The (100) surface of Fe3Ni2 [C2/m] (11.6 Å film) was studied in PBE, where its mean distance to the closest neighbouring atom equals 2.392 Å, its film thickness (nucleus to nucleus) equals 10.12 Å and its smallest interatomic separation equals 2.322 Å. In the lab, ZnTe (P63mc) shows a band gap of 2.3 eV (nanostructure, micro-photoluminescence of single nanowires at room temperature). wurtzite ZnTe [P63mc] was studied in PBE+D3(BJ), where its calculated E_g equals 1.57 eV. Within PBEsol, a (100) slab of CoCuSi2 [Pmn2_1, no. 31] (10.2 Å film) is found to have a vacuum work function of 4.79 eV. Measurements on MgO (rocksalt, Fm-3m) find an electron affinity of 0.85 eV (300 K). Within LDA, a (001) slab of MgO [Fm-3m, no. 225] (8.4 Å film) is found to have an electron affinity χ of 1.37 eV.